DFT-LDA gives orthorhombic Ba3Zr2SnO9 (Cmmm) (under an applied pressure of 10 GPa) a calculated smallest direct gap of 3.982 eV.

GGA-PBEsol gives tetragonal AuAlTeSe (P4/nmm) a volume of 22.5 Å³ per atom.

rVV10 gives tetragonal AgCdSb3 (I4mm) a density of 7.105 g/cm³, a mean distance to the nearest neighbour of 2.954 Å, a lattice constant a of 4.018 Å, a lattice constant c of 16.95 Å and a mean distance from the Ag site to its 10 nearest neighbours of 3.164 Å.

r²SCAN predicts that hexagonal MnB2 (P6/mmm) (under biaxial strain of -3.6% in the (11-20) plane) (remark: not the ground state; doubtful; without LO-TO splitting) has a highest zone-center phonon of 845 cm⁻¹.

GGA-PBE predicts that trigonal Ge5Sn3 (P3m1) (-3% equibiaxial strain in (11-20), other strain components zero) has a mean distance to the nearest neighbour of 2.527 Å, a shortest distance from Ge to its first shell of neighbours of 2.436 Å and a longest distance from Ge to its first shell of neighbours of 2.629 Å.

HSE predicts that trigonal CdHgSe2 (P3m1) has a calculated band gap of 0.60 eV.

r²SCAN gives trigonal CaAgVF6 (P-31c) a magnetic moment of 0.22 μB per atom.

SevenNet-0 (machine-learned potential) predicts that Mn2SSe (R-3m) (remark: without LO-TO splitting) has a highest zone-center phonon of 226 cm⁻¹.

optB88-vdW gives hexagonal CuSe (uniaxial strain ε = +2.4% along [0001]) a density of states within about 0.4 eV of the Fermi level of 0.324 states/eV per atom.

rSCAN predicts that ZnZrH6 (R-3m) (remark: doubtful) has a density of states within about 0.2 eV of the Fermi level of 0.032 states/eV per atom.

GGA-PBEsol predicts that Rb3NbO8 (I-42m) has a volume of 16.5 Å³ per atom.

GGA-PBEsol predicts that rhombohedral SnSiO3 (R32) has a density of 5.767 g/cm³, a mean distance to the nearest neighbour of 1.917 Å, a lattice constant a of 5.390 Å, a lattice constant c of 13.37 Å and a mean distance from the Sn site to its 3 nearest neighbours of 2.227 Å.

WC gives a sheet of PbHgSe2 a hole mass (harmonic mean over directions) of 0.078 m_e.

GGA-PBEsol predicts that Ge3N4 (P31c) (+1.2% uniaxial strain along [0001]) has an energy relative to the unstrained cell of 1.412 meV/atom and a uniaxial stress, positive in tension of 3.131 GPa.

r²SCAN gives a two-dimensional crystal of NbReS4 (in-plane εxx = εyy = +1.6%) an electron effective mass of 1.09 electron masses.

r²SCAN predicts that rhombohedral CoIr (R-3m) (remark: not the ground state) has a magnetic moment of 1.18 μB per atom.

optB88-vdW gives cubic NaF (Fm-3m) (constrained to the AgF lattice) a calculated band gap of 5.36 eV. In the lab, unstrained NaF (Fm-3m) shows a band gap of 11.5 eV.

PET-OMat-S (machine-learned potential) predicts that orthorhombic Sn2GeSi (Pmm2) (under biaxial strain of -1% in the (001) plane) has a volume of 28.6 Å³ per atom.

PBE+D3 gives KLiS2 (P3m1) (remark: doubtful: it includes the strain energy of another functional's geometry) a formation energy of -0.93 eV per atom.

GW (G₀W₀@PBE) predicts that cubic NaCl (Fm-3m) (constrained to the NaBr lattice) has a calculated band gap of 7.45 eV. In the lab, unstrained NaCl (rock-salt, Fm-3m) shows a band gap of 8.5 eV (approximate).

SevenNet-l3i5 (machine-learned potential) predicts that LuGa2AlO6 (Cm) has a shear modulus (Hill average) of 63.76 GPa, a Young's modulus (Hill average) of 166.2 GPa, a Poisson's ratio (Hill average) of 0.303, a longitudinal speed of sound in a polycrystal of 6.053 km/s, a transverse speed of sound in a polycrystal of 3.216 km/s and an elastic Debye temperature of 470.2 K.

r²SCAN gives rhombohedral In3GaAlN5 (R3m) an electron effective mass of 0.09 electron masses.

HSE gives tetragonal K2Zn6O7 (P42/mnm) (under biaxial strain of -0.75% in the (100) plane) a calculated smallest direct gap of 2.508 eV.

GGA-PBEsol gives trigonal Ce2SnO6 (P-3m1) a static dielectric constant of 26.5.

r2SCAN0 predicts that zincblende GaAs (under biaxial strain of -1% in the (001) plane) has a calculated smallest direct gap of 1.868 eV. In experiments on unstrained GaAs (zincblende, F-43m), the band gap is 1.43 eV.

PET-OMat-S+D3(BJ) (machine-learned potential) predicts that trigonal MgZn2O3 (P3m1) (under biaxial strain of +1.5% in the (10-10) plane) has a volume of 12.2 Å³ per atom.

EAM (force field) gives Co2Cu (I4/mmm) a lowest optical phonon at the zone centre (negative if imaginary) of 161.1 cm⁻¹.

LAK predicts that orthorhombic Li2HOCl (Pnma) has an electron effective mass of 0.57 electron masses.

GGA-PBEsol gives a two-dimensional crystal of NbSSe (constrained to the MoSSe lattice) (remark: doubtful) a work function of 5.45 eV.

PET-MAD-S 1.6 (machine-learned potential) gives orthorhombic CdZn3S2Te2 (Cmm2) (+2% equibiaxial strain in (010), other strain components zero) an energy relative to the unstrained cell of 7.710 meV/atom and a mean in-plane stress, positive in tension of 2.329 GPa.

PET-OMAD-S+D3(BJ) (machine-learned potential) gives beta-GaSe (P63/mmc) a lowest optical phonon at the zone centre (negative if imaginary) of 23.33 cm⁻¹.

GGA-PBEsol predicts that magnetite (Fe3O4) (Fd-3m) (at 4 GPa) has a density of states within about 0.4 eV of the Fermi level of 0.500 states/eV per atom, a spin polarisation near the Fermi level of -61.02 % and a largest spin moment on one atom of 3.447 μB. Experimentally, Fe3O4 (Fd-3m) at ambient pressure has an ordered moment of 3.82 μB (single crystal, for Fe, 298 K, A (tetrahedral) site, 1.2% Ti, room temperature uncertain).